Calculated properties

Within GGA-PBEsol, Ga2Pd2ScBa (#164) is found to have an electronic density of states near the Fermi level (within about 0.2 eV) of 0.720 states/eV per atom, a G_VRH of 17.38 GPa, an E_VRH of 48.10 GPa, a second-order elastic constant C11 of 127.3 GPa, a second-order elastic constant C12 of 75.28 GPa and a second-order elastic constant C13 of 41.92 GPa. Within HSE, AlZnAgSc (#216) is found to have a formation energy from the elements of -0.33 eV atom⁻¹. Nb2Hf (#63) was studied in HISS, where its electronic density of states near the Fermi level (within about 0.2 eV) equals 0.975 states/eV per atom. Within r²SCAN, AuCs4HCl2 (#10) (remark: doubtful) is found to have a direction-averaged hole mass m_h (harmonic mean) of 4.618 m_0. Within r²SCAN, MgGeZn2S4 (#25) is found to have a calculated bandgap of 1.59 eV. Al3In2P4As (#44) was studied in r²SCAN, where its mean atomic volume equals 22.9 Å3/atom. SiSbH (#156) was studied in rev-vdW-DF2, where its formation energy from the elements equals 0.17 eV atom⁻¹. N2S3O (Cc) (at 4 GPa) was studied in HSE06+D3(BJ), where its mean atomic volume equals 15.0 Å3/atom. Measurements on CuGaSeTe (I-42d) find a band gap of 1.4 eV (film, optical transmittance and reflectance). CuGaSeTe (I212121) (+2.4% biaxial strain in the (100) plane) was studied in PBEsol0, where its calculated bandgap equals 1.51 eV. Pt3NiAs8 (#148) was studied in SevenNet-l3i5 (machine-learned potential), where its mean atomic volume equals 18.1 Å3/atom. When unstrained KNbO3 (R3m) is measured, the highest zone-centre phonon is 600 cm⁻¹ (A1(TO) frequency). rhombohedral KNbO3 (R3m) (+1% biaxial strain in the (0001) plane) was studied in r²SCAN (remark: without LO-TO splitting), where its highest-frequency Γ mode without LO–TO splitting equals 587 cm⁻¹. Experimentally, Zn2MgO3 (alloy, P63mc) has a band gap of 3.99 eV (film, optical transmission). Within DD-RSH-CAM, Zn2MgO3 (#139) (+2.25% biaxial strain in the (001) plane) is found to have a calculated bandgap of 4.55 eV. Within r2SCAN+rVV10, Sc2Ti3N4 (P-3m1) (on the lattice of Sc2Hf3N4) (remark: doubtful) is found to have an electronic density of states near the Fermi level (within about 0.2 eV) of 0.459 states/eV per atom. Sn2LiCl5 (#1) was studied in HSE, where its calculated bandgap equals 3.74 eV. Within PET-OMat-S (machine-learned potential), CdPb4S3Se2 (#107) (remark: without LO-TO splitting) is found to have a highest-frequency Γ mode without LO–TO splitting of 200 cm⁻¹. GaPdSc (#187) was studied in HSE, where its formation energy from the elements equals -0.95 eV atom⁻¹. ZnPb4S5 (#79) was studied in r²SCAN, where its mean atomic volume equals 25.0 Å3/atom. Fe2TlNaSe4 (#5) was studied in GGA-PBEsol, where its mean atomic volume equals 23.6 Å3/atom. CuMg (#63) (on the lattice of MgZn) was studied in LDA, where its electronic density of states near the Fermi level (within about 0.2 eV) equals 0.349 states/eV per atom and its mean Fermi speed equals 9.378 10⁵ m/s. Within vdW-DF2, Ru2W2CN (#6) is found to have a formation energy from the elements of 0.17 eV atom⁻¹. Within GGA-PBEsol, Ti2ZrHfSi2 (#8) is found to have a polycrystalline P-wave velocity of 6.287 km s⁻¹, a polycrystalline shear wave velocity of 3.763 km s⁻¹ and a Debye characteristic temperature from elastic data of 483.2 K. Rh2RuTa (#123) was studied in GGA-PBEsol, where its unit-cell parameter a equals 3.834 Å, its lattice parameter c equals 3.874 Å, its volumetric mass density equals 14.22 g/cc and its mean NN distance equals 2.711 Å. Within GGA-PBEsol, half-Heusler TiPtGe (F-43m) (+1% uniaxial strain along [001]) is found to have a mean atomic volume of 17.3 Å3/atom. Ba2LaTaO6 (C2/m) (-3% biaxial strain in the (001) plane, other dimensions held) was studied in GW (G0W0 from HSE06), where its calculated bandgap equals 5.54 eV. Co5NbTi4 (#123) (at 1.5 GPa) was studied in GGA-PBEsol, where its magnetic moment per atom equals 0.18 μB per atom. Ba3Cu2O5 (Immm) was studied in CHGNet 0.3.0 (machine-learned potential) (remark: without LO-TO splitting), where its highest-frequency Γ mode without LO–TO splitting equals 432 cm⁻¹. Within GGA-PBEsol, NbSrSbO6 (#149) is found to have a conduction-band effective mass of 0.63 m_0. NiSrSi2 (#166) was studied in MACE-MPA-0 (machine-learned potential), where its G_VRH equals 52.19 GPa, its E_VRH equals 129.5 GPa, its second-order elastic constant C11 equals 198.8 GPa, its second-order elastic constant C12 equals 65.45 GPa, its second-order elastic constant C13 equals 35.44 GPa and its second-order elastic constant C33 equals 115.5 GPa. Within r2SCAN0, InAsSSe3 (#1) is found to have a calculated bandgap of 3.20 eV. Within r2SCAN+rVV10, CuW2 (#164) is found to have a mean atomic volume of 14.5 Å3/atom. Within r2SCAN+SOC, TaHfSi2CGe3 (#8) is found to have a formation energy from the elements of 0.10 eV atom⁻¹. As measured, SnO2 (P42/mnm) has a volume of 11.92 Å³/atom (diffraction). fluorite-type SnO2 was studied in GGA-PBEsol, where its mean atomic volume equals 11.0 Å3/atom.